rVV10 predicts that ZrHf2S2Se4 (C2/m, #12) (remark: without LO-TO splitting) has a highest optical phonon frequency at Γ of 295 cm⁻¹.
HSE gives IrGe (P213, #198) (remark: without LO-TO splitting) a highest optical phonon frequency at Γ of 228 cm⁻¹.
r²SCAN predicts that scandium niobate (ScNbO4) (C2/m, #12) (remark: without LO-TO splitting) has a highest optical phonon frequency at Γ of 865 cm⁻¹.
r²SCAN gives Cd2Zn3S3Te2 (R3m, #160) (remark: without LO-TO splitting) a highest optical phonon frequency at Γ of 328 cm⁻¹.
GGA-PBEsol gives In2CuSn (Pm, #6) (remark: without LO-TO splitting) a highest optical phonon frequency at Γ of 131 cm⁻¹.
HSE gives β-cristobalite aluminium phosphate (F-43m, #216) (remark: without LO-TO splitting) a highest optical phonon frequency at Γ of 1207 cm⁻¹.
AM05 predicts that Mg2In3 (R-3m, #166) (remark: without LO-TO splitting) has a highest optical phonon frequency at Γ of 234 cm⁻¹.
GGA-PBEsol predicts that AgHBrI (Pm, #6) (remark: without LO-TO splitting) has a highest optical phonon frequency at Γ of 1842 cm⁻¹.
PET-OMat-S (machine-learned potential) gives cubic BaMoO3 (ε_[001] = -0.5%, uniaxial) (remark: without LO-TO splitting) a highest optical phonon frequency at Γ of 482 cm⁻¹.
r²SCAN predicts that SnGe4O9 (C2, #5) (remark: without LO-TO splitting) has a highest optical phonon frequency at Γ of 956 cm⁻¹.
GGA-PBEsol predicts that Ti10CdIn (C2/m, #12) (remark: without LO-TO splitting) has a highest optical phonon frequency at Γ of 256 cm⁻¹.
r²SCAN gives Nb2Co (I4/mcm, #140) (remark: without LO-TO splitting) a highest optical phonon frequency at Γ of 312 cm⁻¹.
r²SCAN predicts that Zn6TiO8 (Fm-3m, #225) (uniaxial strain ∥ [111]: +1.5%, transverse dimensions constant) (remark: without LO-TO splitting) has a highest optical phonon frequency at Γ of 627 cm⁻¹.
HSE gives Sr2SH2 (I4/mmm) (on the lattice of Ba2SH2) (remark: without LO-TO splitting) a highest optical phonon frequency at Γ of 858 cm⁻¹.
SevenNet-0 (machine-learned potential) gives NiZnGe (Pmmm, #47) (remark: without LO-TO splitting) a highest optical phonon frequency at Γ of 298 cm⁻¹.
rVV10 predicts that 1T-platinum disulfide ([1-100]–[0001] shear strain: +3.38%) (remark: without LO-TO splitting) has a highest optical phonon frequency at Γ of 320 cm⁻¹. Experiment gives PtS2 (P-3m1) a highest zone-centre phonon of 343 cm⁻¹ (film, Raman).
r²SCAN gives Sc2C (P-3m1) (+0.5% biaxial strain in the (0001) plane) (remark: without LO-TO splitting) a highest optical phonon frequency at Γ of 467 cm⁻¹.
HISS+SOC gives cubic titanium trialuminide (remark: without LO-TO splitting) a highest optical phonon frequency at Γ of 364 cm⁻¹.
r²SCAN gives SrCa5P3At3 (Cm, #8) (4.5 GPa) (remark: without LO-TO splitting) a highest optical phonon frequency at Γ of 300 cm⁻¹.
GGA-PBEsol gives CaRh2ZnSi (I4mm) (at 5 GPa) (remark: without LO-TO splitting) a highest optical phonon frequency at Γ of 406 cm⁻¹.
r2SCAN+D3(BJ) predicts that Zr3Ti3Te4 (Amm2, #38) (uniaxial strain ∥ [100]: +2%, transverse dimensions constant) (remark: without LO-TO splitting) has a highest optical phonon frequency at Γ of 248 cm⁻¹.
PET-OMAD-S (machine-learned potential) predicts that Ta2Co (I4/mcm, #140) ((110)-plane biaxial strain: +2%) (remark: without LO-TO splitting) has a highest optical phonon frequency at Γ of 277 cm⁻¹.
r²SCAN predicts that Ba3SrO4 (Pm-3m) (+3% shear strain between [110] and [001]) (remark: without LO-TO splitting) has a highest optical phonon frequency at Γ of 236 cm⁻¹.
PET-OMAD-S (machine-learned potential) gives TiCuGaAl (Pmmm, #47) (remark: without LO-TO splitting) a highest optical phonon frequency at Γ of 344 cm⁻¹.
vdW-DF2 predicts that tungsten oxytetrachloride (WOCl4) (I4, #79) (remark: without LO-TO splitting) has a highest optical phonon frequency at Γ of 754 cm⁻¹.
PET-MAD-S 1.6 (machine-learned potential) predicts that MgZrIrTl (F-43m, #216) (remark: without LO-TO splitting) has a highest optical phonon frequency at Γ of 259 cm⁻¹.
PET-OMAD-S (machine-learned potential) gives GaAlP2 (R-3m, #166) ((0001)-plane biaxial strain: +1%) (remark: without LO-TO splitting) a highest optical phonon frequency at Γ of 444 cm⁻¹.
SevenNet-0 (machine-learned potential) predicts that lead dioxide (PbO2) (C2/m, #12) (remark: without LO-TO splitting) has a highest optical phonon frequency at Γ of 573 cm⁻¹. Experiment gives PbO2 (P42/mnm) a highest zone-centre phonon of 653 cm⁻¹ (Raman).
GGA-PBEsol predicts that Ti4WIn3 (P4/mmm, #123) (remark: without LO-TO splitting) has a highest optical phonon frequency at Γ of 293 cm⁻¹.
GGA-PBEsol gives SrRh2SiAs (I4mm, #107) (remark: without LO-TO splitting) a highest optical phonon frequency at Γ of 340 cm⁻¹.
LDA predicts that hexagonal yttrium disilicide (uniaxial strain ∥ [1-100]: +3.6%, transverse dimensions constant) (remark: without LO-TO splitting) has a highest optical phonon frequency at Γ of 387 cm⁻¹.
HSE gives TiTaCo2Si2 (Amm2, #38) ((010)-plane biaxial strain: -3.6%) (remark: without LO-TO splitting) a highest optical phonon frequency at Γ of 455 cm⁻¹.